SrMgLaIn (space group F-43m), (110) surface, 14.0 Å film by HSE06 => work function 3.21 eV
Na2FeSe2 (space group Ibam), Fe(i)⁰ center, 30-atom cell by HSE06 (remark: not the ground state) => largest shift of a host atom 0.702 Å
MnFe4PtNi2 (space group Cm) by PBEsol => lattice constant a 16.99 Å, lattice constant b 2.725 Å, lattice constant c 4.227 Å, density 10.31 g/cm³, mean distance to the nearest neighbour 2.424 Å, β of the conventional cell 103.5 °
W8Cr (space group I4/mmm), Cr(W)⁰ center (14-fold site), 27-atom cell by r²SCAN => mean outward shift of the defect site's first shell of neighbours -0.018 Å, largest shift of a host atom 0.028 Å
Sc3Ni8In (space group P3m1), Lu(Sc) center (next to 1 In, 12 Ni and 3 Sc), 16.7% Lu by r²SCAN => density of states within about 0.4 eV of the Fermi level 0.804 states/eV per atom
HfZrS2Se2, atomically thin sheet by r²SCAN (remark: doubtful) => electron affinity 5.03 eV
LuH2O2Cl (space group P21/m), neutral Lu vacancy, 24-atom cell by HSE06 => calculated widest gap near the Fermi level 3.984 eV, calculated gap between filled and empty levels 1.318 eV, net spin moment of the cell 3 μB, largest spin moment on one atom 1.028 μB
Hf2IrAl3 (space group R-3m) by LDA => density of states within about 0.4 eV of the Fermi level 0.664 states/eV per atom
theta-CuGa2 (space group P4/mmm), (001) surface, 17.3 Å film by HSE06 => calculated band gap 0.00 eV
Ba3NiO4 (space group R-3c), Rb(Ba) center, 1 in 12 by r2SCAN+rVV10 => net spin moment of the cell 9 μB, largest spin moment on one atom 1.520 μB
LiTaO3 (space group P-1), N substituting for O (site 2 of 3), 1 in 18 by PBEsol => calculated widest gap near the Fermi level 3.291 eV, calculated gap between filled and empty levels 0.458 eV; vs expt.: undoped LiTaO3 (R3c): band gap 4.71 eV (UV absorption edge)
Ti2WSi2 (space group P4/mbm), (101) surface, 10.6 Å film by HISS+SOC => density of states within about 0.2 eV of the Fermi level 0.318 states/eV per atom
Ti5IrGa2 (space group I4/mmm), (100) surface, 4.5 Å film by HSE06 => calculated band gap 0.00 eV
SrAuZn (space group Pnma) by SOGGA => volume 22.6 Å³/atom
TiNiSb (space group F-43m), (110) surface, 12.5 Å film by HSE06 => work function 4.46 eV
Mg4Ag3Ga (space group P4/mmm), Sn(Mg) center (8-fold site), 1 in 16 by PBEsol (remark: doubtful) => density of states within about 0.4 eV of the Fermi level 0.322 states/eV per atom
HfNiZn11 (space group P-1), C(i)⁰ center, 26-atom cell, from the pure elements by PBEsol => formation energy 1.70 eV
Ag6SnSb (space group P-6m2) by MACE-MPA-0 (machine-learned potential) => formation energy -0.01 eV/atom
Sc2NiIn2Sn4 (space group Cmmm), (110) surface, 12.4 Å film by r²SCAN => work function 4.09 eV
NbRhSi (space group Pnma), Co(Rh) center, 1 in 8 by HSE06 => density of states within about 0.4 eV of the Fermi level 0.245 states/eV per atom
KLaHf2O6 (space group C2/m) by PBEsol => formation energy -3.23 eV/atom
HfVF6 (space group Fm-3m), Nb(V) center, 1 in 4 by r²SCAN => substitution energy 2.67 eV
Mg2Cd3Se2Te3 (space group Cm), Li(i)⁰ center, 30-atom cell, from the pure elements by r²SCAN (remark: doubtful) => formation energy 0.42 eV
Ga6Te3SeS2 (space group Cm), atomically thin sheet, 1 layer by r2SCAN+rVV10+SOC (remark: doubtful) => ionization energy 5.33 eV